| Crystal | Symmetry | Case | Functional | Remark | Theoretical band gap [eV] | expt. |
|---|---|---|---|---|---|---|
| Ta3NbC4 | C2/m | - | PW91 | - | 0.00 | - |
| Be₃ZnO₄ | Amm2, No. 38 | +2.4% shear strain between [001] and [010] | DFT-PBE | - | 3.65 | - |
| SnPt₃Se₈ | C2/m, No. 12 | +1% biaxial strain in the (100) plane | PBE+D3(BJ) | - | 0.00 | - |
| Hf₂N₂O | P2₁/m, No. 11 | - | HSEsol | - | 2.24 | - |
| SrTi₂HfO₆ | P4/mmm, No. 123 | - | DFT-HSE06 | - | 0.00 | - |
| In2Al2S5O | C2 | -2% uniaxial strain along [100] | HSE06@PBE | - | 1.71 | - |
| Ga3Al2N5 | Imm2 | - | DFT-PBEsol | - | 2.55 | Al0.4Ga0.6N (alloy, wurtzite, P63mc): band gap 4.22 eV (film, 295 K, optical transmission) |
| ordered MgS₀.₅Se₀.₅ | P4̄m2, No. 115 | +2.4% biaxial strain in the (001) plane | GW (G0W0@PBEsol) | - | 4.13 | - |
| LuF₃ | P3̄m1, No. 164 | -3.6% uniaxial strain along [0001], other dimensions held | GW (G0W0@PBE) | doubtful | 7.06 | - |
| Fe₄Co₃Pt | P4/mmm, No. 123 | - | LAK | - | 0.00 | - |
| ZrSSe | I212121 | - | DFT-PBEsol | - | 1.70 | ZrSSe (alloy, P-3m1): band gap 1.32 eV (optical absorption) |
| 3R-WS₂ | R3m, No. 160 | - | optB88-vdW | - | 1.06 | optical gap 2.07 eV (3R) |
| SnCl₃ | P3̄1m, No. 162 | - | DFT (LDA) | - | 0.00 | - |
| InB3N4 | Amm2 | - | DFT-HSE06 | - | 0.86 | - |
| Na₂LaYO₄ | C2/m, No. 12 | - | DFT-PBE | - | 3.81 | - |
| InCl | Cmcm, No. 63 | - | HSE06@PBE | - | 1.65 | - |